Computed values

Ga2CuPt4Y [P4/mmm] was studied in PET-OMAD-S (machine-learned potential), where its E_f equals -0.67 eV/atom.
CuLa [P63/mmc] was studied in r2SCAN meta-GGA, where its E_f equals -0.07 eV/atom.
ThMgBr6 [P-31m] was studied in r²SCAN+rVV10 (remark: doubtful: it includes the strain energy of another functional's geometry), where its E_f equals -2.01 eV/atom.
Ga2Ru4Sc5Hf [I4/mmm] was studied in OFR2, where its E_f equals -0.68 eV/atom.
Within MACE-MPA-0 (machine-learned potential), Al2Cd2O5 [R3m] is found to have an E_f of -2.07 eV/atom.
Within r2SCAN meta-GGA, Ga4LaCa [Imm2] is found to have an E_f of -0.63 eV/atom.
AgAuSnO2 [C2/c] was studied in r2SCAN meta-GGA, where its E_f equals -0.64 eV/atom.
Within r2SCAN meta-GGA, Ca2BaP2 [P-3m1] is found to have an E_f of -1.35 eV/atom.
Within r²SCAN+D3(BJ), PNO [P32] (remark: doubtful: it includes the strain energy of another functional's geometry) is found to have an E_f of -1.30 eV/atom. In the lab, PNO (alloy, I-42d) shows a formation enthalpy of -371.7 kJ/mol (298 K, high-temperature solution calorimetry in sodium molybdate melt).
Within revTPSS, Cd2Hg2S3Te [R3m] (remark: doubtful: it includes the strain energy of another functional's geometry) is found to have an E_f of -0.29 eV/atom.
Ti2TaAlC2 [P63mc] was studied in DFT (PBEsol), where its E_f equals -0.80 eV/atom.
Within DFT (PBEsol), HgSrCs2Cl6 [Fm-3m] is found to have an E_f of -1.77 eV/atom.